C11H7ClFN3O (P-1): calculated and measured properties

Volume. Calculations give 10.27 Å³/atom with r²SCAN+rVV10. Measurements give 10.89 Å³/atom (180 K, diffraction).